Calculated properties

- SrCu₂O₃ [Pmmn], -1.5% strain along the [001] axis, no transverse cell relaxation: r2SCAN meta-GGA (remark: doubtful: the result may have an error that comes from the set-up or the analysis; without LO-TO splitting) top optical phonon 597 cm-1
- Cd₄SSeTe₂ [P4̄2m]: HSE06 hybrid DFT (remark: without LO-TO splitting) top optical phonon 237 cm-1
- Mg₂CdZnO₄ [P4̄2m]: DFT (PBEsol) (remark: without LO-TO splitting) top optical phonon 519 cm-1
- TlSnI₃ [R3̄]: HISS (remark: without LO-TO splitting) top optical phonon 133 cm-1
- Y2ZrC3 [I4/mmm]: MACE-MPA-0 (machine-learned potential) (remark: without LO-TO splitting) top optical phonon 515 cm-1
- MgCd₂Hg₂Te₅ [R3m]: r2SCAN meta-GGA (remark: without LO-TO splitting) top optical phonon 257 cm-1
- NaGaAs [C2/m], at a pressure of 1.5 GPa: HSE06 hybrid DFT (remark: without LO-TO splitting) top optical phonon 274 cm-1
- Rb₂In₂PbSn [P4mm], under +5.4% shear between [001] and [110]: HSE06 hybrid DFT (remark: without LO-TO splitting) top optical phonon 139 cm-1
- Ba₄Si₂SeS₇ [P1]: DFT (PBEsol) (remark: without LO-TO splitting) top optical phonon 529 cm-1
- In3Se2SF3 [R32]: PET-MAD-S 1.6+D3(BJ) (machine-learned potential) (remark: without LO-TO splitting) top optical phonon 388 cm-1
- Heusler FeCo₂In: r2SCAN meta-GGA (remark: without LO-TO splitting) top optical phonon 241 cm-1
- La₂NiSn [R3m]: DFT (PBEsol) (remark: without LO-TO splitting) top optical phonon 197 cm-1
- Cd2PbS2Se [P1], on the lattice of Cd2HgS2Se: r2SCAN meta-GGA (remark: without LO-TO splitting) top optical phonon 268 cm-1
- Na₄Pt₂S₂TeSe [Cm]: r2SCAN meta-GGA (remark: without LO-TO splitting) top optical phonon 321 cm-1
- BaSr₂CaSe₄ [P2/m], -3% axial strain in the [100] direction: rev-vdW-DF2 (remark: without LO-TO splitting) top optical phonon 193 cm-1
- Cs₂TeO₄ [I4/mmm]: r²SCAN+D3(BJ) (remark: without LO-TO splitting) top optical phonon 746 cm-1
- CsK₂SbO₄ [I4̄2m], at a pressure of 5 GPa: DFT (PBEsol) (remark: without LO-TO splitting) top optical phonon 722 cm-1
- MoPd₃ [I4/mmm]: DFT (PBEsol) (remark: without LO-TO splitting) top optical phonon 226 cm-1
- NiAuAgIn₂ [P3m1]: r2SCAN meta-GGA (remark: without LO-TO splitting) top optical phonon 194 cm-1
- InSb [Cmcm], +3.6% equibiaxial strain in (010), other strain components zero: DFT (PBEsol) (remark: without LO-TO splitting) top optical phonon 142 cm-1; vs measured: unstrained InSb (zinc blende, F-43m): highest zone-centre phonon 180 cm⁻¹ (Raman spectroscopy)
- PdPt₃S₄ [C2/m]: HSE06 hybrid DFT (remark: without LO-TO splitting) top optical phonon 385 cm-1
- Ta₂Si [P3̄m1]: rVV10 (remark: without LO-TO splitting) top optical phonon 410 cm-1
- Si₅CGe₄ [R3m], -3% strain along the [0001] axis, no transverse cell relaxation: SevenNet-l3i5 (machine-learned potential) (remark: without LO-TO splitting) top optical phonon 710 cm-1
- K2NiF4-type Ca₂SiO₄, +2.4% axial strain in the [110] direction: DFT (PBEsol) (remark: without LO-TO splitting) top optical phonon 706 cm-1
- In₇Sn₂ [P3̄1m]: DFT (PBEsol) (remark: without LO-TO splitting) top optical phonon 106 cm-1
- wurtz-stannite Cu₂CdSiS₄, +1.5% strain along the [010] axis, no transverse cell relaxation: r2SCAN meta-GGA (remark: without LO-TO splitting) top optical phonon 510 cm-1
- NbPt₂ [P6/mmm], at a pressure of 12 GPa: HSE06 hybrid DFT (remark: without LO-TO splitting) top optical phonon 210 cm-1
- InGa₃AlN₅ [R3m], +0.8% (0001) biaxial strain: r2SCAN meta-GGA (remark: without LO-TO splitting) top optical phonon 780 cm-1
- RbK₂P [Fm3̄m]: MACE-MPA-0+D3(BJ) (machine-learned potential) (remark: without LO-TO splitting) top optical phonon 173 cm-1
- Pt₂Ge₂TeS [P2₁]: r2SCAN meta-GGA (remark: without LO-TO splitting) top optical phonon 302 cm-1
- Nb₃CuAu₂Zn₆ [Cmmm], -3.6% axial strain in the [010] direction: CHGNet 0.3.0 (machine-learned potential) (remark: without LO-TO splitting) top optical phonon 181 cm-1
- Li₂TlPO₄ [I4̄2m], -1% axial strain in the [100] direction: LDA+SOC (remark: without LO-TO splitting) top optical phonon 985 cm-1